Calculated properties

| Formula | Space group | System | Theory | Result | measured |
|---|---|---|---|---|---|
| defect chalcopyrite ZnAl2Se4 | - | - | PBEsol | me* 0.18 m_0 | - |
| Ag2CuAl | P3m1 | - | PBEsol | bulk elastic modulus 121 GPa | - |
| brizziite (NaSbO3) | - | - | PET-OMAD-S (machine-learned potential) | bulk elastic modulus 75 GPa | - |
| tetragonal Ca2Bi | I4/mmm | - | PET-OMAD-S (machine-learned potential) | volume 32 Å^3/atom | volume = 30.71 Å³/atom (diffraction) |
| tetragonal TiHfCP | P4/mmm | - | PBE | enthalpy of formation -0.7 eV/atom | - |
| orthorhombic LiC | Immm | - | r2SCAN | calculated E_gap 3.6 eV | - |
| hexagonal NbP | P-6m2 | - | r2SCAN | ρλ perpendicular to the c-axis 54.90 10⁻¹⁶ Ω m²; c-axis resistivity scaling figure of merit (ρ0λ) 32.57 10⁻¹⁶ Ω m² | - |
| MoPd3 | I4/mmm | - | PBEsol | electronic density of states near the Fermi level (within about 0.2 eV) 0.755 states/eV per atom; Fermi velocity averaged over the Fermi surface 3.757 10⁵ m/s; G_Hill 104.8 GPa; VRH Young's modulus 275.1 GPa; C11 332.7 GPa; C12 211.8 GPa | - |
| tetragonal Ga4As3Sb | I-42m | - | LDA | volume 23 Å^3/atom | - |
| bcc Rb | - | P = 6 GPa | r2SCAN | electronic density of states near the Fermi level (within about 0.2 eV) 0.928 states/eV per atom; Fermi velocity averaged over the Fermi surface 5.632 10⁵ m/s | - |
| hexagonal La2O2S | P-3m1 | +1.6% biaxial strain in the (0001) plane | r2SCAN | volume 20 Å^3/atom | unstrained La2O2S (P-3m1): volume = 19.70 Å³/atom (diffraction) |
| cubic ZrW2 | Fd-3m | +0.5% (110) biaxial strain | PBEsol | electronic density of states near the Fermi level (within about 0.2 eV) 0.464 states/eV per atom; polarization-averaged intraband plasma energy 4.676 eV; ρ × λ (directional average) 14.37 10⁻¹⁶ Ω m²; strain energy per atom 1.015 meV/atom; mean in-plane normal stress in the tension-positive convention 1.774 GPa | - |